DFT results

rutile CrO2 (space group P42/mnm) by PBE → a-axis length 4.444 Å, unit cell dimension c 2.921 Å; vs measured: a = 4.41, c = 2.91 Å (tetragonal)
osmium digermanide (space group C2/m) by r2SCAN-L → a-axis length 9.045 Å, cell parameter along the b axis 3.135 Å, unit cell dimension c 7.737 Å, lattice parameter β 119.27 degrees
CuAl2-type Zr₂Ni by PBEsol, at 300 K with vibrations, on the crystal relaxed again in that → mean atomic volume 17.9 Å³ per atom; vs measured: volume = 18.32 Å³/atom (diffraction)
yttrium lithium fluoride (space group I4₁/a) by r2SCAN → a-axis length 5.158 Å, unit cell dimension c 10.728 Å; vs measured: a = 5.175, c = 10.74 Å (scheelite type)
orthorhombic lanthanum scandate by rVV10 → mean atomic volume 13.7 Å³ per atom; vs measured: volume = 13.31 Å³/atom (diffraction)
KV₂O₄(IO₃)₃ (space group Ima2) by HSE06+D3 → calculated bandgap 2.74 eV
paraelectric CDP by HSE06+D3 → elastic stiffness c33 40.5 GPa, elastic stiffness c44 10.8 GPa, elastic stiffness c66 9.4 GPa
Hf3Si2 (space group P4/mbm) by BLYP → ΔE_f -0.60 eV/atom
Ba₈Sn₄S₁₅ (space group Pca2₁) by HSE06+D3 → a-axis length 28.318 Å, cell parameter along the b axis 8.354 Å, unit cell dimension c 25.123 Å
α-germanium, r2SCAN-optimized structure by LC-ωPBE → calculated bandgap 4.74 eV
K2Mo2O7 (space group P-1) by HSE06+D3 → static dielectric constant 10.0; vs measured: static permittivity = 9.8 (ceramic, 298 K, microwave frequency, 94.1% dense, cold sintered at 120 C)
Li2B4O7 (space group I41cd) by r2SCAN → ΔE_f -2.59 eV/atom; vs measured: formation enthalpy = -803.6 kcal/mol (polycrystal, 298 K, solution calorimetry)
MoPt2-type VPt₂ by r2SCAN0 → a-axis length 2.739 Å, cell parameter along the b axis 3.821 Å, unit cell dimension c 8.429 Å; vs measured: a = 2.724, b = 8.302 Å (X-ray powder diffraction, on the paper's own axes)
Heusler Mn₂VGa (space group Fm-3m) by B3LYP → mean atomic volume 15.2 Å³ per atom; vs measured: volume = 14.15 Å³/atom (diffraction)
post-perovskite CaPtO₃ by RPBE → calculated direct band gap 1.28 eV
2-manganese tetraphosphide (space group P-1) by PBE+D3 → magnetic moment 0.00 μB per atom
perovskite potassium magnesium trifluoride by optB88-vdW → shear modulus (isotropic average) 48.3 GPa, orientation-averaged Young's modulus 119 GPa, isotropic transverse contraction ratio 0.230, elastic stiffness c11 139 GPa, elastic stiffness c12 40.6 GPa, elastic stiffness c13 40.6 GPa; vs measured: shear modulus = 48.75 GPa (cubic perovskite, 293 K, Hill average of single-crystal elastic constants, ultrasonic pulse), Poisson's ratio = 0.233 (perovskite, single crystal, 293 K, Hill average of single-crystal constants, ultrasonic pulse), C11 = 138 GPa, C12 = 43.6 GPa
SnP2S6 (space group R3) by PBE → calculated direct band gap 1.44 eV
full-Heusler Co₂MnGe by revPBE → ΔE_f -0.23 eV/atom; vs measured: formation enthalpy = -126.4 kJ/mol (powder, 298 K, high-temperature direct synthesis calorimetry)
L12 ZrRh₃ by HSE06 → shear modulus (isotropic average) 134 GPa, orientation-averaged Young's modulus 339 GPa, isotropic transverse contraction ratio 0.263, elastic stiffness c11 374 GPa, elastic stiffness c12 172 GPa, elastic stiffness c13 172 GPa
ferric oxychloride (space group Pmmn) by HSE06 → ΔE_f -1.49 eV/atom; vs measured: formation enthalpy = -408.4 kJ/mol (rhombic, 298 K)
BiCdO₂Cl (space group P2₁/m) by PBE → ΔE_f -1.21 eV/atom
Ba₂SmInTe₅ (space group Cmc2₁) by optB88-vdW → ΔE_f -1.38 eV/atom
antifluorite lithium telluride by optB86b-vdW → a-axis length 6.490 Å; vs measured: a = 6.51 Å (cF12)